DFT results

* rock-salt ZnO doped with 16.7 at.% Mg (cation basis), zero pressure, one Zn40Mg8O48 SQS: DFT (LDA) (remark: not checked against measurements) lattice constant a 4.204 Å
* rutile TiO2 with 1 Mg for Ti and 2 Ta for Ti in 8 formula units, lowest arrangement found, stress-free, space group Imm2, the ideal rutile cell's axes a ≤ b: DFT-PBEsol (remark: not checked against measurements) lattice constant a 4.645 Å, lattice constant b 4.645 Å, lattice constant c 2.989 Å, volume per formula unit 32.25 Å³, largest deviation of a cell angle from 90° 0.1 degrees
* Si-substituted wurtzite Al0.75Sc0.25N (cation-site fraction 6.25%) with compensating cation vacancies (cation-site fraction 2.08%), (0001) film, biaxial strain ε = +2%, one quasi-random cation arrangement in an Al32Sc12Si3N48 cell: DFT (LDA) (remark: not checked against measurements) lattice constant a 3.258 Å, lattice constant c 4.816 Å
* Zn-Si co-doped wurtzite GaN with 16.7% Zn and 16.7% Si on the cation sites, zero pressure, one Ga32Zn8Si8N48 SQS: DFT-PBEsol (remark: not checked against measurements) lattice constant a 3.153 Å, lattice constant c 5.138 Å
* wurtzite-structure GaN with 41.7% of its cation sites occupied by Y, zero pressure, one Ga28Y20N48 SQS: DFT-PBEsol (remark: not checked against measurements) lattice constant a 3.457 Å, lattice constant c 5.315 Å
* polar orthorhombic (Pca21) HfO2 with Bi on 12.5% of the cation sites and compensating vacancies on 3.12% of the O sites, stress-free, one quasi-random Hf28Bi4O62 cell: DFT-PBEsol (remark: not checked against measurements) lattice constant a 5.311 Å, lattice constant b 5.074 Å, lattice constant c 5.101 Å
* hexagonal PtPb: DFT-PBEsol lattice constant a 4.2976 Å, lattice constant c 5.4781 Å [measured: a = 4.258, c = 5.467 Å (anti-NiAs type, 298 K)]
* halite-structured Al0.67Sc0.33N with a cation-site Ca occupancy of 6.25% and compensating nitrogen vacancies making up 2.08% of the N sublattice, zero pressure, one Al29Sc16Ca3N47 SQS: DFT-PBEsol (remark: not checked against measurements) lattice constant a 4.267 Å
* Be-doped layered hexagonal ZnO (41.7% of cation sites, layers held flat), zero pressure, one Zn28Be20O48 SQS: DFT (r2SCAN) (remark: not checked against measurements) lattice constant a 3.070 Å, lattice constant c 4.914 Å
* Mg-Ge co-doped wurtzite GaN with 25% Mg and 25% Ge on the cation sites, zero pressure, one Ga24Mg12Ge12N48 SQS: r2SCAN+rVV10 (remark: not checked against measurements) lattice constant a 3.208 Å, lattice constant c 5.180 Å
* wurtzite-structure AlN with 8.33% of its cation sites occupied by In, (0001) film, biaxial strain ε = 0%, one quasi-random cation arrangement in an Al44In4N48 cell: DFT (r2SCAN) (remark: not checked against measurements) lattice constant a 3.142 Å, lattice constant c 5.043 Å
* anatase (TiO2)_16 containing 1 substitutional Ce at Ti positions, stress-free, space group C2, the ideal anatase cell's axes a ≤ b: r2SCAN+rVV10 (remark: not checked against measurements) lattice constant a 3.803 Å, lattice constant b 3.803 Å, lattice constant c 9.711 Å, volume per formula unit 35.11 Å³, largest deviation of a cell angle from 90° 0.1 degrees
* Zn-Si co-doped wurtzite AlN with 8.33% Zn and 8.33% Si on the cation sites, (0001) film, biaxial strain ε = +1%, one quasi-random cation arrangement in an Al40Zn4Si4N48 cell: DFT-PBEsol (remark: not checked against measurements) lattice constant a 3.140 Å, lattice constant c 4.966 Å
* LiPd2Sn (space group Fm-3m, no. 225): RPBE (remark: the lattice has imaginary phonons at 295 K in one or more functionals) lattice constant a 6.4125 Å [measured: a = 6.264 Å (diffraction)]
* polar orthorhombic Hf0.5Zr0.5O2 (space group 29) with a cation-site Ce fraction of 6.25%, (001) film, biaxial strain ε = -1%, one quasi-random cation arrangement in a Hf15Zr15Ce2O64 cell: r2SCAN+rVV10 (remark: not checked against measurements) lattice constant a 5.218 Å, lattice constant b 5.016 Å, lattice constant c 5.126 Å
* wurtzite-structure ZnO with 33.3% of its cation sites occupied by Mg, (0001) film, biaxial strain ε = -1%, one quasi-random cation arrangement in a Zn32Mg16O48 cell: r2SCAN+rVV10 (remark: not checked against measurements) lattice constant a 3.206 Å, lattice constant c 5.214 Å
* Zn-Zr co-doped wurtzite GaN with 16.7% Zn and 16.7% Zr on the cation sites, (0001) film, biaxial strain ε = +2%, one quasi-random cation arrangement in a Ga32Zn8Zr8N48 cell: DFT (LDA) (remark: not checked against measurements) lattice constant a 3.303 Å, lattice constant c 5.073 Å
* polar orthorhombic (Pca21) HfO2 with Te on 12.5% of the cation sites, stress-free, one quasi-random Hf28Te4O64 cell: hybrid DFT (HSE06) (remark: not checked against measurements) lattice constant a 5.301 Å, lattice constant b 5.067 Å, lattice constant c 5.077 Å
* anatase TiO2 with 1 Ba for Ti and 2 interstitial H in 8 formula units, lowest arrangement found, stress-free, space group Cm, the ideal anatase cell's axes a ≤ b: r2SCAN+rVV10 (remark: not checked against measurements) lattice constant a 3.797 Å, lattice constant b 3.804 Å, lattice constant c 10.659 Å, volume per formula unit 38.36 Å³, largest deviation of a cell angle from 90° 4.7 degrees
* KAu4In2 (space group I4/mcm): DFT (r2SCAN) lattice constant a 8.769 Å, lattice constant c 8.387 Å [measured: a = 8.668, c = 8.368 Å (293 K, diffraction)]
* Pca2₁ Hf0.5Zr0.5O2 with 9.38% Ca on cation sites, compensated by vacancies on 4.69% of O sites, zero pressure, one Zr15Hf14Ca3O61 SQS: DFT (r2SCAN) (remark: not checked against measurements; a more distorted form of the stress-free polar phase is lower) lattice constant a 5.260 Å, lattice constant b 5.079 Å, lattice constant c 5.147 Å
* TiO2 in the rutile structure with Al on 2 of the Ti sites and 1 O site left vacant in 16 formula units, lowest arrangement found, (100) film at -1% biaxial strain, space group Cm, the ideal rutile cell's axes: DFT (LDA) (remark: not checked against measurements; the rutile cell can't hold a distortion that may lower it) lattice constant a 4.594 Å, lattice constant b 4.491 Å, lattice constant c 2.883 Å, volume per formula unit 29.74 Å³, largest deviation of a cell angle from 90° 1.1 degrees
* ZrO2 (polar orthorhombic, No. 29) doped with Al on 3.12% of cation sites and F on 1.56% of anion sites, zero pressure, one Zr31AlO63F SQS: hybrid DFT (HSE06) (remark: not checked against measurements) lattice constant a 5.276 Å, lattice constant b 5.045 Å, lattice constant c 5.080 Å
* Gd-doped layered hexagonal AlN (33.3% of cation sites, layers held flat), epitaxially strained to the (0001) plane of the wurtzite phase at 0% biaxial strain, single Al32Gd16N48 SQS: DFT (LDA) (remark: not checked against measurements) lattice constant a 3.327 Å, lattice constant c 4.947 Å